Ni-Ag-Au-In compound Ni3AgAu2In6 (space group R-3) | DFT (PBEsol) | volume: 19 Å³/atom
Hf-Ti-Nb-Sn compound HfTiNbSn (space group P4mm) | DFT (PBEsol) | lowest optical phonon at the zone centre (negative if imaginary): 126.4 cm⁻¹ | resistivity from phonons at 300 K (in the basal plane): 27.47 μΩ cm | resistivity from phonons at 300 K (along c): 39.95 μΩ cm | electron-phonon coupling constant λ: 0.415 | electrons' mean free path at 300 K: 4.539 nm
lithium lanthanum sulfide LiLaS2 (space group R-3m) | PBEsol+D3 | computed band gap: 1.8 eV
copper silicide Cu2Si (space group P-62m) | hybrid DFT (HSE06) | volume: 12 Å³/atom
P2O3 (phosphorus trioxide) (space group R3m) | HSE06+D3 | computed smallest direct gap: 5.659 eV
wurtzite-derived beryllium silicon nitride, at 10 GPa | DFT (LDA) | volume: 8 Å³/atom [experiment: BeSiN2 (Pna21) at ambient pressure: volume = 8.36 Å³/atom (diffraction)]
calcium rhodium silver nitride Ca2RhAgN (space group P4/mmm) | DFT (r2SCAN) | lattice constant a: 5.024 Å | lattice constant c: 3.791 Å | density: 5.292 g/cm³ | mean distance to the nearest neighbour: 2.392 Å | mean distance from Rh to its 2 nearest neighbours: 1.896 Å
magnesium zirconium nitride MgZr3N (space group Pmmm), at 12 GPa | MACE-MPA-0 (machine-learned potential) (remark: without LO-TO splitting) | highest zone-center phonon: 515 cm-1
Zr2InC (space group R3m) | DFT (PBEsol) | elastic constant C13: 61.84 GPa | elastic constant C33: 232.1 GPa | elastic constant C44: 71.86 GPa | Drude plasma energy (mean over directions): 3.695 eV | Drude plasma energy (in the basal plane): 4.384 eV | Drude plasma energy (along c): 1.586 eV
NaO (space group P-6m2) | DFT (r2SCAN) | lattice constant a: 3.648 Å | lattice constant c: 4.334 Å | density: 2.593 g/cm³ | mean distance to the nearest neighbour: 1.966 Å | mean distance from Na to its 6 nearest neighbours: 2.384 Å [experiment: NaO (P-62m): density = 2.55 g/cm³ (293 K)]
rubidium magnesium cadmium arsenide Rb2MgCdAs2 (space group P-4m2) | DFT (LDA) | electron effective mass: 0.08 m_e
Mg-Ni-Sc compound MgNi3Sc4 (space group Im-3m) | PET-OMAD-S (machine-learned potential) | shear modulus (Hill average): 46.24 GPa | Young's modulus (Hill average): 119.0 GPa | highest zone-centre vibration of the computed cell: 390.7 cm⁻¹ | energy of mixing from MgSc and NiSc in the Pm-3m structure: 92.69 meV/atom | Poisson's ratio (Hill average): 0.287 | longitudinal speed of sound in a polycrystal: 5.700 km/s
gallium aluminum phosphide GaAl2P3 (space group I-4m2) | DD-PBE0 | computed smallest direct gap: 2.457 eV
L12 TiIr3, at 10 GPa | OFR2 | volume: 14 Å³/atom [experiment: TiIr3 (Pm-3m) at ambient pressure: volume = 14.36 Å³/atom (diffraction)]
Pt-Cu compound Pt3Cu (space group I4/mmm) | HSE03 (remark: without LO-TO splitting) | highest zone-center phonon: 203 cm-1
AlB5P5As (space group Pm), +2% [010] uniaxial strain, lateral dimensions fixed | DFT (r2SCAN) | lowest optical phonon at the zone centre (negative if imaginary): 78.94 cm⁻¹
Mg-In-Cu compound MgInCu4 (space group F-43m) | hybrid DFT (HSE06) | formation energy: -0.1 eV/atom
Co-Cu-In compound CoCu2In2 (space group P3m1) | DFT (PBEsol) | density of states within about 0.2 eV of the Fermi level: 0.733 states/eV per atom | spin polarisation near the Fermi level: -32.48 % | largest spin moment on one atom: 0.656 μB
LiNbO2 (space group P63/mmc) | DFT (LDA) | computed band gap: 1.6 eV
Nb-Pt compound Nb4Pt (space group I4/m) | PET-OMat-S (machine-learned potential) | formation energy: -0.2 eV/atom
Mo-Ag compound MoAg3 (space group Pmmm) | PET-OMat-S (machine-learned potential) | bulk modulus: 116 GPa
Ta-Mo-Co compound TaMoCo6 (space group P4/mmm) | DFT (PBEsol) | elastic constant C33: 440.0 GPa | elastic constant C44: 194.0 GPa | Poisson's ratio (Hill average): 0.263 | longitudinal speed of sound in a polycrystal: 6.551 km/s | transverse speed of sound in a polycrystal: 3.715 km/s | elastic Debye temperature: 547.5 K
HfVSe2Te2 (space group P-6m2), on the lattice of HfMoSe2Te2 | rVV10 | magnetic moment: 0.2 μB/atom
V-Mo compound V5Mo (space group P-3m1), +2.4% equibiaxial strain in (0001) | hybrid DFT (HSE06) | computed band gap: 0.0 eV